## Al2PN (space group I-42d)
r²SCAN results
calculated least direct gap: 2.04 eV

## MnCo3Ge2 (space group P-3m1)
r²SCAN results
volume: 11.7 Å³/atom

## Ti2NbSn (space group Cmcm), wavelength: 633, thickness: 10
PBEsol, for the best-conducting or the mean polarisation results
remark: above a zero of ε1 at 0.82 eV that is too damped to count
energy of the lowest plasmon for the best-conducting or the mean polarisation: 17.69 eV

## Al6C3N2 (space group R-3m)
r²SCAN results
density: 3.16 g/cm³
energy above competing phases: 57 meV/atom
cohesive energy: 5.59 eV/atom
experiment: density 3.076 g/cm³ (X-ray density, X-ray diffraction)

## Ba2AsBr (space group R-3m)
HSE results
calculated least direct gap: 1.85 eV

## Ga2Te3 (space group Cc), temperature: 300, grain: 1
r²SCAN results
lattice thermal conductivity in its best direction at 300 K by the Boltzmann equation in r2SCAN: 3.83 W/(m K)
mean lattice thermal conductivity with one isotope of each element at 300 K by the Boltzmann equation in r2SCAN: 3.32 W/(m K)
share of the heat-carrying phonons' scattering that is by four-phonon collisions at 300 K by the Boltzmann equation in r2SCAN: 11.2 %
free path beyond which half of the heat is carried at 300 K by the Boltzmann equation in r2SCAN: 78.0 nm
lattice thermal conductivity along a at 300 K by the Boltzmann equation in r2SCAN: 3.51 W/(m K)
lattice thermal conductivity along b at 300 K by the Boltzmann equation in r2SCAN: 2.68 W/(m K)
experiment: Ga2Te3 (α, F-43m): thermal conductivity 0.47 W/(m K) (300 K)

## MnAuSe4 (space group P2/m)
r²SCAN results
bulk modulus: 36 GPa

## LiSr4In3 (space group R-3m)
G0W0@r2SCAN results
lifetime of electrons at 2 eV by G0W0: 5.5 fs
inelastic mean free path of electrons at 2 eV by G0W0: 2.1 nm
inelastic mean free path of electrons at 5 eV by G0W0: 0.7 nm
lifetime of holes at 2 eV by G0W0: 1.7 fs
inelastic mean free path of holes at 2 eV by G0W0: 0.6 nm

## SmNi2Sb2 (space group P4/nmm), (100) surface, no spin
r2SCAN+rVV10 results
work function: 4.22 eV

## BaHfN2 (space group P4/nmm)
DD-r2SCANH with spin-orbit coupling results
calculated band gap: 2.52 eV
experiment: band gap 2.17 eV (polycrystal, optical absorption edge)

## LiTi3N4 (space group Cmmm)
r²SCAN results
net moment: 0.00 μB/atom

## BaErCd4 (space group P6/mmm)
r²SCAN results
spread of the superconducting gap over the Fermi surface in r2SCAN: 68 %
coherence length without defects in r2SCAN: 433 nm
London penetration depth without defects in r2SCAN: 76 nm
product of λ and the phonons' mean square energy: 42.5 meV²
logarithmic mean energy of the phonons that couple in r2SCAN: 6.9 meV